Calculations on an Ir atom occupying a Mo lattice site (Ir_Mo) (site 1 of 2) in β′-molybdenum trioxide (sublattice concentration 1/8) with RS-DDH yield a computed widest gap near the Fermi level of 1.421 eV, a computed gap between filled and empty levels of 1.421 eV, a net spin moment of the cell of 3 μB and a largest spin moment on one atom of 1.063 μB. As measured, undoped MoO3 (orthorhombic alpha-MoO3, Pnma) has a band gap of 3.2 eV.
With GGA-PBEsol, we obtain for the (11-20) surface of Pt3NiAl5 (P3m1) (8.3 Å film) a work function of 4.68 eV.
Calculations on a Cd atom occupying a Ti lattice site (Cd_Ti) in AlB2-type titanium diboride (P6/mmm, #191) (sublattice concentration 1/8) with GGA-PBEsol yield a substitution energy of 6.87 eV.
With GGA-PBEsol, we obtain for the NiRh₂Mg(100) surface (I-4m2, #119) (slab thickness = 5.6 Å) a work function of 4.55 eV.
Calculations on Ir₄Ru (R-3m, #166) with DFT-LDA yield a density of states within about 0.2 eV of the Fermi level of 0.918 states/eV per atom.
Calculations on AuRbSe (Cmcm, #63) with PET-MAD-S 1.6 (machine-learned potential) yield a volume of 33.2 Å³/atom. As measured, it has a volume of 31.76 Å³/atom (diffraction).
With HSE, we obtain for Mo substituting for Ga (4-fold site) in α-Ga4GeO8 (C2/m) (12.5% Mo) (remark: doubtful: the cells may differ in a second way, such as a distortion that only some of them made, so their differences needn't come from the stated change) a computed widest gap near the Fermi level of 1.900 eV, a computed gap between filled and empty levels of 1.071 eV, a net spin moment of the cell of 3 μB and a largest spin moment on one atom of 1.808 μB.
Calculations on the PdSc₂Si₂(100) surface (P4/mbm, #127) (slab thickness = 9.5 Å) with r²SCAN yield a work function of 3.65 eV.